[r2SCAN] LuLi (space group Pm3̄m): cell volume per atom = 23.8 Å³ per atom
[PBE] Re₂La₃O₁₀ (space group C2/m): cell volume per atom = 13.6 Å³ per atom [experiment: volume = 13.31 Å³/atom (diffraction)]
[PBE] HoAl (space group Pbcm): cell volume per atom = 23.2 Å³ per atom
[r2SCAN+rVV10] CsKPt2Te4 (space group Cm): cell volume per atom = 32.1 Å³ per atom